Cu3Sn [P6_3/mmc] (under biaxial strain of +1.5% in the (11-20) plane) was studied in DFT-LDA, where its calculated VBM–CBM gap equals 0.00 eV. In experiments on unstrained Cu3Sn (phase not stated), the band gap is 0 eV (a metal, no gap).

Within DFT (r2SCAN), La5Ag [P4/mmm] (+1% biaxial strain in the (110) plane) is found to have a mean atomic volume of 33.8 A^3/atom.

Within rVV10, Ti2Ir3Ga [P4/mmm] is found to have a density of states N(E) averaged over approximately EF ± 0.2 eV of 1.122 states/eV per atom.

BaAl2PbO6 [R-3] was studied in DFT (r2SCAN), where its hole effective mass (harmonic mean over directions) equals 1.599 m₀.

Within DFT (PBEsol), CaHfN2 [I4_1/amd] (remark: doubtful: the cell is unstable against strain in DFT) is found to have an elastic stiffness constant C11 of 389.8 GPa, an elastic stiffness constant C12 of 91.39 GPa, an elastic stiffness constant C13 of 85.45 GPa, an elastic stiffness constant C33 of 348.3 GPa and an elastic stiffness constant C44 of -44.61 GPa.

Within PET-OMat-S (machine-learned potential), LuIr [P63/mmc] is found to have an elastic stiffness constant C44 of 43.79 GPa, a Hill-averaged Poisson ratio of 0.341, a longitudinal wave velocity of the polycrystalline aggregate of 3.558 km s⁻¹, a polycrystalline transverse sound velocity of 1.748 km s⁻¹ and a Debye temperature derived from elastic moduli of 208.8 K. As measured, LuIr (cubic, CsCl type, Pm-3m) has a Debye temperature of 254.7 K (calorimetric, relaxation calorimetry).

CoPtH6 [R-3] was studied in hybrid DFT (HSE06), where its enthalpy of formation equals 0.09 eV atom⁻¹.

Al5Sb3Se3 [Pmm2] was studied in HLE16, where its direction-averaged optical dielectric constant equals 6.823 and its polarization-averaged long-wavelength refractive index equals 2.612.

Within DFT (PBEsol), MgAuCu2 [I-4m2] is found to have a bulk resistivity × MFP, directional mean of 8.185 10⁻¹⁶ Ω m², a ρλ perpendicular to the c-axis of 8.494 10⁻¹⁶ Ω m², a ρ × λ parallel to the c axis of 7.629 10⁻¹⁶ Ω m² and a Hill-averaged Poisson ratio of 0.360.

Within DFT (r2SCAN), Mg3Zn4Te7 [R3m] is found to have a mean atomic volume of 30.7 A^3/atom.

Within revM06, Al5NP3As [R3m] (on the lattice of Ga5NP3As) is found to have a calculated minimum direct band gap of 2.209 eV.

TiTa2Mo6 [P-31m] was studied in DFT (r2SCAN), where its room-temperature resistivity equals 7.9 μΩ-cm.

TiCr5 [C2/m] (under biaxial strain of -1.6% in the (010) plane) was studied in hybrid DFT (HSE06), where its mean atomic volume equals 11.6 A^3/atom.

Within DFT (r2SCAN), PbSbO2I [Cmcm] (remark: doubtful) is found to have a hole effective mass (harmonic mean over directions) of 0.902 m₀.

Within hybrid DFT (HSE06), LaNaOSe [P4/nmm] is found to have an enthalpy of formation of -2.47 eV atom⁻¹.

Within DFT (PBEsol), MgZn5Te6 [Pmm2] is found to have a me* of 0.10 m₀.

Within DFT (PBEsol), Ag2BiGaSe4 [I-4] is found to have an enthalpy of formation of -0.25 eV atom⁻¹.

Within DFT (r2SCAN), Zn2GaAl [C2/m] (remark: without LO-TO splitting) is found to have a top zone-centre optical mode of 269 cm^-1.

Within DFT (PBEsol), Sn2Pb3Se2Te3 [R3m] (ε_[1-100] = -1.6%, uniaxial) is found to have a mean atomic volume of 30.2 A^3/atom.

Within DFT (PBEsol), zinc-blende InSb [F-43m] (+1.2% uniaxial strain along [001]) (remark: without LO-TO splitting) is found to have a top zone-centre optical mode of 173 cm^-1. Experiment gives unstrained InSb (zincblende, F-43m) a highest zone-centre phonon of 179.6 cm⁻¹ (300 K, polarized micro-Raman).

Within DFT (PBEsol), Cs2SrZnBi2 [P-4m2] (remark: doubtful: the gap is so narrow that the bands may be inverted) is found to have a me* of 0.07 m₀.

Within PET-MAD-S 1.6 (machine-learned potential), IrGa2 [P-62m] (remark: without LO-TO splitting) is found to have a top zone-centre optical mode of 261 cm^-1.

Hf2In [P63/mmc] was studied in DFT-LDA, where its mean atomic volume equals 20.3 A^3/atom.

HfNbSi [Ima2] was studied in PET-OMat-S (machine-learned potential), where its frequency of the lowest Γ-point optical mode (negative values denote imaginary frequencies) equals 114.7 cm^-1.

Within hybrid DFT (HSE06), Mg3Zn2O5 [C2/m] is found to have a calculated VBM–CBM gap of 4.39 eV.

Within DFT (r2SCAN), Ti4AuInN2 [P-6m2] is found to have a room-temperature resistivity of 39.1 μΩ-cm.

LuCu4In [F-43m] was studied in BEEF-vdW, where its mean atomic volume equals 15.9 A^3/atom.

LiCd2GaS4 [I-42m] (under biaxial strain of +1.5% in the (001) plane) was studied in DFT (PBEsol), where its frequency of the lowest Γ-point optical mode (negative values denote imaginary frequencies) equals 65.35 cm^-1.

Within PET-OMAD-S (machine-learned potential), In4AlSb3P2 [Cm] (under biaxial strain of -0.5% in the (001) plane) is found to have a mean atomic volume of 29.3 A^3/atom.

Within DFT (PBEsol), HfV2C2 [R-3m] is found to have a density of states N(E) averaged over approximately EF ± 0.2 eV of 0.425 states/eV per atom, a Hill shear modulus of 117.8 GPa, an E_VRH of 300.8 GPa, an elastic stiffness constant C11 of 423.4 GPa, an elastic stiffness constant C12 of 112.1 GPa and an elastic stiffness constant C13 of 132.1 GPa.

Nb2W3Co4 [P-3m1] was studied in AM05, where its density of states N(E) averaged over approximately EF ± 0.2 eV equals 1.258 states/eV per atom, its spin polarisation near the Fermi level equals -26.13 % and its max. atomic spin moment ms equals 1.480 Bohr magnetons.

Within hybrid DFT (HSE06), Ta2HfNbC2 [P-1] is found to have a mean atomic volume of 14.4 A^3/atom.